{"compound": "MoSSe", "system": "2D sheet", "method": "LAK", "computed band gap Eg [eV]": 1.68}
{"compound": "scandium indium hafnium nitride (Sc2InHf2N5)", "space_group": "R-3m, #166", "system": "+2% uniaxial strain along [11-20]", "method": "LAK", "computed band gap Eg [eV]": 0.60}
{"compound": "PbGe4Se2Te3", "space_group": "Cm, #8", "method": "HSE06 hybrid DFT", "computed band gap Eg [eV]": 0.55}
{"compound": "B6NP2As3", "space_group": "P3m1, #156", "method": "DFT-LDA", "computed band gap Eg [eV]": 0.00}
{"compound": "hafnium zirconium titanium nitride (HfZr2TiN4)", "space_group": "Pmm2, #25", "system": "+3% biaxial strain in the (001) plane, other dimensions held", "method": "DFT-LDA", "computed band gap Eg [eV]": 0.00}
{"compound": "Ni6Ge2P", "space_group": "P-62m, #189", "system": "at 6 GPa", "method": "DFT (PBE)", "computed band gap Eg [eV]": 0.00}
{"compound": "K2SeBr6", "space_group": "Fm-3m, #225", "system": "+1.5% biaxial strain in the (001) plane", "method": "DFT (PBEsol)", "computed band gap Eg [eV]": 1.47}
{"compound": "HgZnPI", "space_group": "Pmm2", "method": "GW (G₀W₀@PBE)", "computed band gap Eg [eV]": 2.04}
{"compound": "Cd2Sb2O7", "space_group": "Fd-3m", "system": "on the lattice of Cd2Os2O7", "method": "WC", "computed band gap Eg [eV]": 0.65}
{"compound": "Li9P2N", "space_group": "R-3m, #166", "system": "+1.5% biaxial strain in the (10-10) plane", "method": "HSE06@PBE", "computed band gap Eg [eV]": 1.74}
{"compound": "SnGeTi2O8", "space_group": "P3, #143", "system": "at 1.5 GPa", "method": "GLLB-SC", "computed band gap Eg [eV]": 6.54}
{"compound": "hafnium zirconium titanium oxide (Hf2ZrTiO8)", "space_group": "Cm, #8", "method": "DFT (PBEsol)", "computed band gap Eg [eV]": 2.92}
{"compound": "indium gallium selenide (InGaSe3)", "space_group": "Cm, #8", "method": "PBE+D3(BJ)", "computed band gap Eg [eV]": 0.44}
{"compound": "CdZnSSe", "space_group": "P3m1, #156", "system": "-1.2% biaxial strain in the (0001) plane", "method": "HSE06@PBE", "computed band gap Eg [eV]": 2.01, "observed": "Cd0.5Zn0.5S0.5Se0.5 (wurtzite, P63mc): band gap 2.43 eV (film, 300 K, optical transmission)"}
{"compound": "indium gallium selenide (InGaSe2)", "space_group": "P-3m1, #164", "method": "rVV10", "computed band gap Eg [eV]": 0.26}
{"compound": "W2SSe3", "space_group": "P-6m2, #187", "method": "r²SCAN+rVV10", "computed band gap Eg [eV]": 0.61}
{"compound": "Hg4Zn4S7Se", "space_group": "P3m1, #156", "system": "-3% uniaxial strain along [0001]", "method": "HSE06 hybrid DFT", "computed band gap Eg [eV]": 1.17}
{"compound": "In3GaS6", "space_group": "R3", "system": "+3% biaxial strain in the (0001) plane", "method": "GW (G₀W₀@PBE)", "computed band gap Eg [eV]": 0.54}
{"compound": "magnesium chromium selenide (MgCr4Se8)", "space_group": "R3m, #160", "system": "on the lattice of MgCr4S8", "method": "r2SCAN meta-GGA", "computed band gap Eg [eV]": 0.00}
{"compound": "PtPdGeSi", "space_group": "Pmc21", "method": "r2SCAN meta-GGA", "computed band gap Eg [eV]": 0.00}
{"compound": "intermetallic MoTiIrAl6", "space_group": "P2, #3", "system": "at 7.5 GPa", "method": "DFT (PBE)", "computed band gap Eg [eV]": 0.00}
{"compound": "yttrium scandium aluminum nitride (YScAlN3)", "space_group": "P3m1, #156", "method": "PBE0", "computed band gap Eg [eV]": 2.07}
{"compound": "copper indium fluoride (CuInF4)", "space_group": "C2/m, #12", "system": "-2.4% biaxial strain in the (001) plane", "method": "PBE+D3(BJ)", "computed band gap Eg [eV]": 0.00}
{"compound": "HfSeTe", "system": "2D sheet", "method": "HSEsol", "computed band gap Eg [eV]": 0.36}
{"compound": "indium gallium sulfide (InGaS2)", "space_group": "R3m, #160", "method": "PBE+D3(BJ)", "computed band gap Eg [eV]": 0.95}
{"compound": "La2SSe2", "space_group": "P-6m2, #187", "system": "+2.4% biaxial strain in the (10-10) plane", "method": "DFT (PBE)", "computed band gap Eg [eV]": 1.30}
{"compound": "rubidium lead oxide (Rb2PbO3)", "space_group": "Cmc21, #36", "system": "on the lattice of Cs2PbO3", "method": "HSE06@PBE", "computed band gap Eg [eV]": 2.39}
{"compound": "lanthanum yttrium aluminum sulfide (LaYAl2S6)", "space_group": "R32, #155", "method": "HSE06@PBE", "computed band gap Eg [eV]": 2.38}
{"compound": "GeSi4C5", "space_group": "R3m", "method": "LAK", "computed band gap Eg [eV]": 2.36}
{"compound": "BaMg2Bi2", "space_group": "P-3m1", "method": "DFT (PBEsol)", "computed band gap Eg [eV]": 0.43}
{"compound": "Ga4N2PAs", "space_group": "I-42m, #121", "system": "+3% biaxial strain in the (110) plane", "method": "vdW-DF-C09", "computed band gap Eg [eV]": 0.00}
{"compound": "tin zirconium sulfide (SnZrS4)", "space_group": "P-3m1, #164", "method": "HSEsol", "computed band gap Eg [eV]": 1.47}